HSE06@PBE predicts that Li2TaNbO6 (space group I4mm) has a theoretical min. direct gap of 3.954 eV.

DFT-LDA gives fcc nickel a single-crystal elastic constant C12 of 205.0 GPa, a single-crystal elastic constant C44 of 153.4 GPa, a highest spin moment of any atom of 0.601 μ_B, an isotropic Poisson ratio (VRH) of 0.307, a v_L (polycrystal) of 6.417 km s⁻¹ and a transverse sound velocity v_t of the polycrystalline aggregate of 3.387 km s⁻¹. Experimentally, it has a C12 of 155 GPa (single crystal, mean of published measurements), a C44 of 125 GPa (fcc), an ordered moment of 0.6 μB (fcc, for Ni, 0 K, neutron diffraction), a Poisson's ratio of 0.31 (fcc, 298 K), a longitudinal speed of sound of 5.6 km/s (isotropic) and a transverse speed of sound of 3000 m/s (298 K).

r2SCAN+D3(BJ) gives AlBNP (space group P-6m2) a theoretical bandgap of 0.98 eV.

DFT (PBE) predicts that CdSSeSn (space group Pmm2) has an enthalpy of formation of -0.37 eV atom⁻¹.

PET-MAD-S 1.6+D3(BJ) (machine-learned potential) predicts that Sc2GaY3N6 (space group Cm) has an atomic volume of 13.0 A^3/atom.

GW (G0W0 from LDA) predicts that alpha-caesium lead iodide (space group Pm-3m) has a theoretical bandgap of 2.01 eV.

LAK gives ordered In0.25Al0.75N (space group Cm) (uniaxially strained by +1.5% along [010]) an electron effective mass of 0.27 m_e.

SevenNet-0 (machine-learned potential) gives MoSe6TaV2 (space group R3) (under biaxial strain of +1.5% in the (0001) plane) a strain energy per atom of 1.836 meV/atom and a mean in-plane stress (negative in compression) of 0.958 GPa.

WC predicts that Fe6GePt (space group P4/mmm) (-2.4% uniaxial deformation along [001], cell otherwise fixed) has an electronic density of states near the Fermi level (within about 0.2 eV) of 0.782 states/eV per atom, a spin polarization near E_F of -12.62 % and a highest spin moment of any atom of 2.525 μ_B.

DFT-LDA predicts that FePt3 (space group C2/m) has an electronic density of states near the Fermi level (within about 0.2 eV) of 1.138 states/eV per atom, a Fermi-surface average of v_F of 3.274 10⁵ m/s, a spin polarization near E_F of -27.31 % and a highest spin moment of any atom of 3.123 μ_B. Measurements on FePt3 (Cu3Au type, Pm-3m) find an ordered moment of 3.3 μB (for Fe, 0 K, saturation moment).

DFT-LDA gives Zr2HF (space group P-4m2) (at 6 GPa) an atomic volume of 13.2 A^3/atom.

MACE-MPA-0 (machine-learned potential) predicts that GaIn2P3 (space group Cm) has a lowest zone-centre optic mode frequency (negative when imaginary) of 55.91 cm⁻¹.

DFT (PBE) predicts that strontium lanthanum gallate (space group I4mm) has a theoretical bandgap of 3.35 eV.

CHGNet 0.3.0 (machine-learned potential) predicts that N5V3Zr2 (space group R-3m) (-2.25% uniaxial deformation along [0001], cell otherwise fixed) has a strain energy per atom of 4.313 meV/atom and a uniaxial stress σ (positive in tension) of -5.878 GPa.

PET-OMat-S (machine-learned potential) predicts that TiSi6C7 (space group R3m) has an atomic volume of 10.9 A^3/atom.

rev-vdW-DF2 predicts that GeSSeSn (space group Pmc2_1) (uniaxially strained by +1.5% along [001]) has a strain energy per atom of 0.833 meV/atom and a uniaxial stress σ (positive in tension) of 0.805 GPa.

Stillinger-Weber (force field) predicts that ZnS (space group P63mc) (+4.5% biaxial strain in the (0001) plane, other dimensions held) has a strain energy per atom of 39.22 meV/atom and a mean in-plane stress (negative in compression) of 7.103 GPa.

DFT-LDA predicts that Pb3Si2C3 (space group P3m1) has a theoretical bandgap of 0.00 eV.

BLYP gives an ultrathin sheet of Sb2SeTe2 an electron affinity (EA) of 4.37 eV.

DFT (PBE) gives GdNiRuSi2 (space group I-4m2) (uniaxially strained by +0.75% along [001]) an atomic volume of 16.0 A^3/atom.

PET-OMat-S (machine-learned potential) gives BMoW (space group P3m1) a bulk modulus K of 261 GPa.

PET-OMat-S (machine-learned potential) gives CoNiAl3 (space group R3m) (-2% biaxial strain in the (0001) plane) an atomic volume of 13.4 A^3/atom.

r2SCAN+rVV10 predicts that SnZnO2 (space group P4mm) (remark: doubtful) has a harmonic average of the effective mass of holes over crystal directions of 1.013 m_e.

MACE-MPA-0 (machine-learned potential) predicts that ScInGa2O6 (space group R3) (R3 order with 46% unlike pairs) has an atomic volume of 11.3 A^3/atom.

DFT (PBEsol) predicts that Co2GePdSi2 (space group P4mm) (at 4 GPa) has a unit cell dimension a of 3.124 Å, a unit-cell parameter c of 15.02 Å, a D_calc of 8.002 g/cc, an average nearest-neighbour interatomic distance of 2.335 Å and an average of the 10 shortest interatomic distances from the Co site of 2.525 Å.

MACE-MPA-0 (machine-learned potential) predicts that ordered Sn0.0625Si0.25Ge0.6875 (space group Pm) (under biaxial strain of +1% in the (010) plane) has an atomic volume of 23.6 A^3/atom.

PET-OMat-S (machine-learned potential) predicts that CdS3SeZn3 (space group P3m1) (constrained to the MgZn3S3Se lattice) (remark: without LO-TO splitting) has a maximum zone-center phonon frequency (no LO-TO splitting) of 338 cm⁻¹.

HSE06 hybrid DFT gives BaO6PbZr2 (space group Pmm2) a theoretical min. direct gap of 4.907 eV.

HSE06@PBE predicts that CdZnGa4O8 (space group F-43m) has a theoretical min. direct gap of 3.599 eV.

PET-MAD-S 1.6 (machine-learned potential) predicts that Al3GaN4 (space group Pm) has an enthalpy of formation of -1.41 eV atom⁻¹.

PBE+D3 predicts that cubic cadmium(II) fluoride has a static ε_r of 8.7. Experiment gives it a static permittivity of 8.3 (fluorite).

DFT (PBEsol) predicts that ordered Mg0.75Zn0.25O (space group Pm-3m) has a D_calc of 4.444 g/cc, an average nearest-neighbour interatomic distance of 2.114 Å, a unit cell dimension a of 4.228 Å and a shortest distance between zinc and a neighbouring atom of 2.114 Å.